Compound  Symmetry  Case  Functional  Remark  Result  experiment
LaAl2Si2  P-3m1, trigonal  +2% biaxial strain in the (0001) plane  PET-MAD-S 1.6 (machine-learned potential)  -  energy relative to the unstrained cell 6.509 meV/atom; mean in-plane stress, positive in tension 2.306 GPa  -
MgIr3  Imm2  -  HSE06  -  density of states within about 0.2 eV of the Fermi level 0.351 states/eV per atom; mean Fermi velocity 7.183 10⁵ m/s  -
1T-TaS2  P-3m1  -1.2% biaxial strain in the (0001) plane  r2SCAN+D3(BJ)  -  lattice constant a 3.322 Å; lattice constant c 5.956 Å; density 7.147 g/cm³; mean distance to the nearest neighbour 2.457 Å; shortest distance from S to its first shell of neighbours 2.457 Å; longest distance from S to its first shell of neighbours 2.457 Å  unstrained TaS2 (1T, P-3m1): a = 3.365, c = 5.897 Å (subcell of a superstructure); unstrained TaS2 (1s, P-3m1): density = 7.16 g/cm³ (x-ray)
Al2SnSe  I-42d  +2% biaxial strain in the (110) plane  TM  -  calculated band gap 1.03 eV  -
C40 TaSi2  -  -  PBEsol  -  calculated band gap 0.00 eV  band gap = 0 eV (a metal, no gap)
LiNi7  Fm-3m, cubic  on the lattice of PtNi7  PET-OMat-S (machine-learned potential)  without LO-TO splitting  highest zone-center phonon frequency 435 cm-1  -
TiPtAuAg  I-4m2, tetragonal  -  r2SCAN  -  Drude plasma energy (mean over directions) 2.354 eV; Drude plasma energy (in the basal plane) 2.738 eV; Drude plasma energy (along c) 1.277 eV; resistivity times mean free path, ρλ (mean over directions) 30.05 10⁻¹⁶ Ω m²; resistivity times mean free path, ρλ (in the basal plane) 23.23 10⁻¹⁶ Ω m²; resistivity times mean free path, ρλ (along c) 72.84 10⁻¹⁶ Ω m²  -
RuPt  Pm-3m, cubic  -  PBEsol  -  volume 14.5 Å³/atom  -
ordered TiIn0.5Ga0.5  P4/mmm, tetragonal  on the lattice of Ti2InAl  MS1  -  density of states within about 0.2 eV of the Fermi level 0.617 states/eV per atom; mean Fermi velocity 3.802 10⁵ m/s  -
ScCuSeTe  R-3m, rhombohedral  -  MACE-MPA-0 (machine-learned potential)  without LO-TO splitting  highest zone-center phonon frequency 243 cm-1  -
SrO2  Cmcm, orthorhombic  +2.25% uniaxial strain along [001]  r2SCAN+D3(BJ)  -  volume 17.3 Å³/atom  unstrained SrO2 (I4/mmm): volume = 13.76 Å³/atom (diffraction)
Co2HfSi2  I4/mmm, tetragonal  -  HLE17  -  calculated band gap 0.00 eV  -